| Crystal | Space group | Case | Theory | Remark | Theoretical band gap [eV] | experiment |
|---|---|---|---|---|---|---|
| orthorhombic ordered Hf0.25Zr0.75O2 | Pmm2 | +2.4% uniaxial strain along [001], other dimensions held | HSE06@PBE | - | 6.2 | - |
| ScGa2AlN4 | P-42m | - | LDA | - | 2.5 | - |
| orthorhombic TiHfMg4O8 | P2221 | +2.4% biaxial strain in the (001) plane | HSE06 | - | 5.3 | - |
| TiP | P63/mmc | - | r2SCAN | - | 0.0 | - |
| AlNb4C3 MAX phase | - | - | rSCAN | - | 0.0 | band gap = 0 eV (Ti4AlN3 type, metallic, no gap) |
| orthorhombic AsNbO4 | Pnna | - | HSE06@PBE | - | 4.1 | - |
| cubic perovskite NbSrO3 | Pm-3m | +2.4% biaxial strain in the (001) plane | SCAN | - | 0.0 | - |
| tetragonal TaYO4 | P-4m2 | - | PBE0@PBE | - | 5.1 | TaYO4 (phase not stated): optical gap = 5.1 eV (absorbance spectrum) |
| hexagonal Nb2SiAs | P63/mmc | - | PBE | - | 0.0 | - |
| ordered Sn0.75Ge0.25S2 | - | 2D form, +3% uniaxial strain along a shortest lattice vector | HSE06 | doubtful: the step to a band edge, which was taken from another method's bands, may not hold here | 2.0 | - |
| NbW3S4Se4 | Pm | +1.5% uniaxial strain along [010] | PBE+D3(BJ) | - | 0.0 | - |
| cubic AlMn2Nb | Fm-3m | +1% biaxial strain in the (001) plane, other dimensions held | PBEsol | - | 0.0 | - |
| monoclinic LuYLa2O6 | Pm | - | PBE0@PBE | - | 6.6 | - |
| rhombohedral BiSbSeTe2 | R3m | - | GW (G₀W₀@PBE) | doubtful: the gap is so narrow that the bands may be crossed or inverted | 0.1 | - |
| Ni3Fe | Pmmn | +4.5% shear strain between [100] and [001] | PW91 | - | 0.0 | - |
| LiPd7 | Fm-3m | - | LDA | - | 0.0 | - |
| zinc-blende GaAs | F-43m | - | GW (G₀W₀@PBE) | - | 0.9 | band gap = 1.43 eV (zincblende) |
| hexagonal CaKCO3F | P-6m2 | +2% biaxial strain in the (0001) plane | vdW-DF-cx | - | 4.5 | - |
| tetragonal LiKTe | P4/nmm | - | mBJ | - | 3.9 | - |
| orthorhombic NdOCl | Cmme | - | HSE06 | - | 4.7 | NdOCl (P4/nmm): band gap = 4.57 eV (nanostructure) |
| hexagonal ReCa3H7 | P63/mmc | - | HSE06@PBE | - | 2.4 | - |
| SrRu2PbO6 | P4/mmm | at 2 GPa | HSEsol | - | 0.0 | - |
| monoclinic LiSbSe2 | Cm | -1.5% biaxial strain in the (001) plane | r2SCAN | - | 0.0 | - |
| trigonal HgCdSSe | P3m1 | at 4 GPa | PBEsol | - | 0.0 | - |